cubic Pb₂ZrSnO₆ (space group Fm-3m), external pressure of 7.5 GPa by HSE06@PBE → calculated band gap 3.7 eV
Ba2PbSn3O9 (space group P4/mmm), +3.6% shear strain between [100] and [001] by HSE06@PBE → calculated band gap 2.3 eV
orthorhombic ordered Mg₀.₇₅Zn₀.₂₅O (space group Pmm2) by DFT-PBE → calculated band gap 1.9 eV
TaMo3S8 (space group Pmm2) by optB86b-vdW → calculated band gap 0.0 eV
orthorhombic In₃P₂As (space group Imm2) by r2SCAN+D3(BJ) → calculated band gap 0.8 eV
α-quartz SiO2 (space group P3221), +3% uniaxial strain along [0001] by GLLB-SC → calculated band gap 9.6 eV [measured: unstrained SiO2 (quartz, P3121): band gap = 9.0 eV (approximate)]
HgZn3S4 (space group P3m1), -1% biaxial strain in the (10-10) plane by DFT (LDA) → calculated band gap 0.7 eV
orthorhombic BeCl₂ (space group Ibam), same cell size and shape as BeBr₂ by r2SCAN+D3(BJ) → calculated band gap 6.9 eV
tetragonal ordered Sr₀.₅Ca₀.₅TiO₃ (space group I4mm) by DFT-PBE → calculated band gap 2.0 eV
NbWS₄, freestanding sheet, in-plane strain: -1.5%, biaxial by GFN1-xTB (tight binding) → calculated band gap 0.0 eV
MoSSe (space group P-6m2), +2.25% shear strain between [11-20] and [1-100] by GW (G₀W₀@PBE) → calculated band gap 1.1 eV [measured: MoSSe (Janus 1H monolayer, P3m1): optical gap = 1.75 eV (monolayer, 77 K, photoluminescence)]
InGa3Se2S2 (space group P3m1), +3% uniaxial strain along [1-100] by DFT (LDA) → calculated band gap 0.6 eV